{"formula": "K2NiF4-type ZrBa₂S₄", "xc": "PET-MAD-S 1.6 (machine-learned potential)", "volume [Å³/atom]": 28.0}
{"formula": "bcc Fe", "sg": "Im-3m", "xc": "LDA", "remark": "doubtful: the cell isn't fully relaxed", "volume [Å³/atom]": 10.5, "expt.": "volume 11.73 Å³/atom (diffraction)"}
{"formula": "GaB₃N₂P₂", "sg": "Cm", "xc": "PET-OMAD-S (machine-learned potential)", "volume [Å³/atom]": 11.0}
{"formula": "MoPH", "sg": "P-6m2", "xc": "CHGNet 0.3.0 (machine-learned potential)", "volume [Å³/atom]": 11.3}
{"formula": "PtTaSe₄", "sg": "C2/c", "xc": "PBE+D3(BJ)", "volume [Å³/atom]": 21.4}
{"formula": "Li2BrCl", "sg": "P4/mmm", "xc": "PET-OMat-S+D3(BJ) (machine-learned potential)", "volume [Å³/atom]": 17.7}
{"formula": "Li₂K₄AsP", "sg": "Amm2", "xc": "LDA", "volume [Å³/atom]": 27.0}
{"formula": "CdZnMgO₃", "sg": "Cm", "xc": "SevenNet-l3i5 (machine-learned potential)", "volume [Å³/atom]": 13.7}
{"formula": "GaAlSc", "sg": "Imma", "xc": "r2SCAN", "volume [Å³/atom]": 17.5}
{"formula": "B20 CoGe", "sg": "P213", "xc": "PBEsol", "volume [Å³/atom]": 12.0}
{"formula": "SnTiS₂Se₂", "sg": "Pm", "xc": "PBE+D3(BJ)", "volume [Å³/atom]": 22.3}
{"formula": "Ga₄Sb₃As", "sg": "P4̄3m", "xc": "PBEsol", "volume [Å³/atom]": 27.1}
{"formula": "ZnK₄AsP", "sg": "R3m", "xc": "PBEsol", "volume [Å³/atom]": 34.5}
{"formula": "InGaNSb", "sg": "R3m", "xc": "LDA", "volume [Å³/atom]": 21.0}
{"formula": "BaSrHfTiO6", "sg": "Pmmm", "xc": "SevenNet-0+D3(BJ) (machine-learned potential)", "volume [Å³/atom]": 13.4}
{"formula": "indium monosulfide", "sg": "R3m", "xc": "PET-MAD-S 1.6+D3(BJ) (machine-learned potential)", "volume [Å³/atom]": 26.2, "expt.": "InS (Pnnm): volume 23.29 Å³/atom (diffraction)"}
{"formula": "Zr₄CN₃", "sg": "C2/m", "xc": "PET-OMAD-S (machine-learned potential)", "volume [Å³/atom]": 12.0}
{"formula": "ZnMgCl₄", "sg": "P2/m", "xc": "PBE+D3(BJ)", "volume [Å³/atom]": 21.6}
{"formula": "rhombohedral AlBiO₃", "xc": "SevenNet-0 (machine-learned potential)", "volume [Å³/atom]": 11.3}
{"formula": "HgMnCs₂F₆", "sg": "Fm3̄m", "xc": "PBE", "volume [Å³/atom]": 22.4}
{"formula": "hafnium oxide", "sg": "P3̄m1", "xc": "PBE+D3(BJ)", "volume [Å³/atom]": 13.9, "expt.": "HfO2 (P21/c): volume 11.53 Å³/atom (diffraction)"}
{"formula": "HgSc₃NaAs₄", "sg": "P4̄3m", "xc": "PET-OMat-S (machine-learned potential)", "volume [Å³/atom]": 27.7}
{"formula": "ferroelectric LiNbO3", "sg": "R3c", "xc": "MS2", "volume [Å³/atom]": 10.7, "expt.": "volume 10.62 Å³/atom (293 K, diffraction)"}
{"formula": "WMoSi4", "sg": "Cmmm", "xc": "MACE-MPA-0 (machine-learned potential)", "volume [Å³/atom]": 13.5}